Computed values

Within PET-OMAD-S (machine-learned potential), La2CSe (P63/mmc) is found to have a mean atomic volume of 24.2 Å³ per atom.

Within PET-OMat-S (machine-learned potential), Ta3NbCo2 (Fmm2) is found to have a mean atomic volume of 15.6 Å³ per atom.

WTi5N3 (P3m1) was studied in MACE-MPA-0 (machine-learned potential), where its mean atomic volume equals 12.4 Å³ per atom.

rhombohedral PdGe (R$\bar{3}$m) was studied in r²SCAN, where its mean atomic volume equals 17.5 Å³ per atom. In experiments on PdGe (Pnma), the volume is 15.75 Å³/atom (diffraction).

Within r²SCAN, tetragonal CaCdGe (P4/nmm) is found to have a mean atomic volume of 23.7 Å³ per atom.

Sr2Pt2Ga (C2/m) was studied in HISS, where its mean atomic volume equals 23.9 Å³ per atom.

MgCd2Zn2O5 (R3m) (-1% biaxial strain in the (10-10) plane) was studied in r2SCAN+rVV10, where its mean atomic volume equals 13.2 Å³ per atom.

ScNaSe2 (R3m) was studied in HSE06, where its mean atomic volume equals 25.6 Å³ per atom.

Within PBEsol, Cs2InGaSe4 (C2) is found to have a mean atomic volume of 34.9 Å³ per atom.

Within r2SCAN+rVV10, tetragonal HgF (I4/mmm) is found to have a mean atomic volume of 17.8 Å³ per atom. When HgF (I4/mmm) is measured, the volume is 18.25 Å³/atom (diffraction).

monoclinic K$_{2}$Na$_{2}$ZrSe$_{4}$ (C2/m) was studied in PBEsol, where its mean atomic volume equals 28.6 Å³ per atom.

Within r²SCAN, tetragonal B$_{2}$PAs (I$\bar{4}$2d) (-1.5% uniaxial strain along [110]) is found to have a mean atomic volume of 12.5 Å³ per atom.

Within GFN1-xTB (tight binding), trigonal W$_{3}$MoS$_{3}$Se$_{5}$ (P3m1) (remark: doubtful: it relaxed to a cell whose proportions differ from the given one's by over 8%) is found to have a mean atomic volume of 18.2 Å³ per atom.

Within PET-MAD-S 1.6+D3(BJ) (machine-learned potential), InAlGa2TeSe3 (Cm, no. 8) (-0.8% (100) biaxial strain) is found to have a mean atomic volume of 27.1 Å³ per atom.

cubic Zn$_{2}$HfO$_{4}$ (Fd$\bar{3}$m) was studied in PBEsol, where its mean atomic volume equals 11.6 Å³ per atom.

SnO2 (Ibam) was studied in vdW-DF3-opt2, where its mean atomic volume equals 17.4 Å³ per atom. When SnO2 (P42/mnm) is measured, the volume is 11.91 Å³/atom (diffraction).

monoclinic Mg$_{2}$Nb$_{2}$Se$_{7}$ (C2/m) was studied in r2SCAN+rVV10, where its mean atomic volume equals 28.0 Å³ per atom.

orthorhombic Sc$_{2}$GaAl (Pmma) was studied in PBEsol, where its mean atomic volume equals 18.4 Å³ per atom.

Heusler YPd$_{2}$Sn (at 5 GPa) was studied in HSEsol, where its mean atomic volume equals 18.0 Å³ per atom. When YPd2Sn (Fm-3m) at ambient pressure is measured, the volume is 18.81 Å³/atom (diffraction).

zinc-blende SiGe (+0.75% uniaxial strain along [110]) was studied in GFN1-xTB (tight binding), where its mean atomic volume equals 23.2 Å³ per atom.

Within PET-OMAD-S (machine-learned potential), MgCdV2O7 (C2) is found to have a mean atomic volume of 13.0 Å³ per atom.

rhombohedral Al$_{2}$Se$_{3}$ (R$\bar{3}$) was studied in LAK, where its mean atomic volume equals 21.3 Å³ per atom. As measured, Al2Se3 (Cc) has a volume of 24.63 Å³/atom (diffraction).

Within PET-OMat-S (machine-learned potential), cubic AgAl$_{7}$ (Fm$\bar{3}$m) is found to have a mean atomic volume of 16.6 Å³ per atom.

Within HSE06, tetragonal Sc$_{2}$Sn (I4/mmm) is found to have a mean atomic volume of 23.2 Å³ per atom.